Simulation summary

L12 Fe₃Ga (transition: Curie) was studied in r²SCAN linear response, Monte Carlo, where its linear-response Curie temperature T_C equals 1463 K. In the lab, Fe3Ga (Fm-3m) shows a Curie temperature of 720 K.
Within r²SCAN linear response, Monte Carlo, Heusler Co2MnGa (space group Fm-3m) (transition: Curie) is found to have a linear-response Curie temperature T_C of 467 K. In the lab, Co2MnGa (Fm-3m) shows a Curie temperature of 694 K (cubic Heusler).
FeNi₄ (space group I4/m) (transition: Curie) was studied in r²SCAN linear response, Monte Carlo, where its linear-response Curie temperature T_C equals 1280 K. Measurements on Fe0.2Ni0.8 (alloy, Fm-3m) find a Curie temperature of 560 °C.
VMn₂B₄ (space group Immm) (transition: Curie) was studied in r²SCAN linear response, Monte Carlo, where its linear-response Curie temperature T_C equals 998 K.
Within r²SCAN linear response, Monte Carlo, MnNi₇ (space group Fm3̄m) (transition: Curie) is found to have a linear-response Curie temperature T_C of 987 K.